Calculated properties

1. Cd<sub>5</sub>SeTe<sub>4</sub> in I-4, no. 82, +4.5% strain along the [110] axis, no transverse cell relaxation: HSE06@PBE theoretical smallest direct gap 1.186 eV; vs expt.: unstrained Cd5SeTe4 (alloy, F-43m): band gap = 1.43 eV (photoluminescence)
2. HfTiS4 in P-3m1, -1% biaxial strain in the (0001) plane: r2SCAN+D3(BJ) strain energy 2.664 meV/atom, mean in-plane stress (negative in compression) -1.887 GPa
3. Al4Se3S, sheet: HSE06@PBE electron affinity 3.62 eV
4. Ag2PbGeSe4 in I-4: MACE-MPA-0 (machine-learned potential) mean atomic volume 29.8 Å^3/atom